Simulation summary

MgVI4 (P2/m, monoclinic) | HISS | highest spin magnetic moment among all atomic sites 2.835 μ_B
Mg3MnO4 (I4/mmm, tetragonal), (100) slab, film thickness 8.5 Å | BEEF-vdW (remark: not the ground state) | highest spin magnetic moment among all atomic sites 4.452 μ_B
GdSI, P at the S position in a sheet, 1 of 12 replaced | r2SCAN meta-GGA | highest spin magnetic moment among all atomic sites 7.020 μ_B
γ-manganese selenide | r2SCAN+SOC (remark: not the ground state) | highest spin magnetic moment among all atomic sites 4.499 μ_B | maximum magnitude of the site-projected orbital moment 0.004 μ_B
Cs2KCrBr6 (Fm-3m, cubic) | r2SCAN+rVV10 | highest spin magnetic moment among all atomic sites 2.945 μ_B
Be6Mn8Si6O24SeS (P23) | LAK (remark: not the ground state) | highest spin magnetic moment among all atomic sites 4.528 μ_B
ferrous pyrophosphate (C2/m, monoclinic) | HLE16 | highest spin magnetic moment among all atomic sites 3.685 μ_B
LuCoH3 (Cmcm, orthorhombic), (100) slab, film thickness 3.5 Å | r2SCAN meta-GGA | highest spin magnetic moment among all atomic sites 0.978 μ_B
KSr2RuO5 (Immm, orthorhombic), (010) slab, film thickness 12.2 Å | HSE06 hybrid DFT (remark: not the ground state) | highest spin magnetic moment among all atomic sites 1.782 μ_B
BaTiNiAs2, (100) surface slab, t ≈ 12 Å, outermost Ti atoms replaced with Ta | HISS (remark: doubtful: the run may have ended in a false, metastable or unconverged electronic or spin state) | highest spin magnetic moment among all atomic sites 0.619 μ_B
H6CoN2Cl2 (Imma, orthorhombic) | r2SCAN meta-GGA | highest spin magnetic moment among all atomic sites 2.505 μ_B
In4Al19GeAs4Sb20 (P3m1, trigonal) | PBEsol+D3 (remark: doubtful: the moment doesn't fit the electron count, so bands are partly filled on this k-mesh) | highest spin magnetic moment among all atomic sites 0.101 μ_B
InSiTe3 (P-31m, trigonal), Mo at the Te position, 1 of 18 replaced | rVV10 | highest spin magnetic moment among all atomic sites 1.466 μ_B
Na2ScCrSe4 (P2/m, monoclinic) | DFT (PBEsol) | highest spin magnetic moment among all atomic sites 2.926 μ_B
Ba3Ti2MnO9 (P-3m1, trigonal) | PBEsol+SOC | highest spin magnetic moment among all atomic sites 2.594 μ_B | maximum magnitude of the site-projected orbital moment 0.020 μ_B
plutonium sesquioxide (P-3m1, trigonal) | DFT (PBEsol) | highest spin magnetic moment among all atomic sites 4.181 μ_B [measured: ordered moment = 0.6 μB (powder, for Pu, neutron diffraction below the Neel temperature of 19 K)]
Ba3MnSn2O9 (P-3m1, trigonal) | SOGGA | highest spin magnetic moment among all atomic sites 2.668 μ_B
NiTa2O6 (P42/mnm) | DFT (PBEsol) | highest spin magnetic moment among all atomic sites 1.559 μ_B [measured: ordered moment = 1.6 μB (for Ni, 1.5 K, neutron powder diffraction)]
FeCo3Pd2 (P-3m1, trigonal), (10-10) slab, film thickness 4.5 Å | HSEsol | highest spin magnetic moment among all atomic sites 3.298 μ_B
β-CuCNS (R3m), Hf substituting for Cu, 1 in 8 | r2SCAN meta-GGA (remark: doubtful: two programs disagree under PBEsol) | highest spin magnetic moment among all atomic sites 1.027 μ_B
rutile vanadium dioxide, (101) slab, film thickness 9.5 Å | HSE06 hybrid DFT (remark: doubtful: the cells may be in different spin or electronic states, so their differences needn't come from the stated change) | highest spin magnetic moment among all atomic sites 1.294 μ_B
gadolinium pyrogermanate (C2/m, monoclinic), (110) slab, film thickness 11.1 Å | DFT (PBEsol) | highest spin magnetic moment among all atomic sites 6.857 μ_B
Pd9Ni2Te (P4/mmm, tetragonal), neutral Pd monovacancy (site 4 of 4), 24 atoms per supercell | HSE06 hybrid DFT | highest spin magnetic moment among all atomic sites 1.564 μ_B
Tl3OAt (P63/mmc, hexagonal), neutral H interstitial defect, 30 atoms per supercell | SOGGA11 (remark: doubtful: differences from other cells or methods may come from unequal k-meshes, smearings or other settings) | highest spin magnetic moment among all atomic sites 0.185 μ_B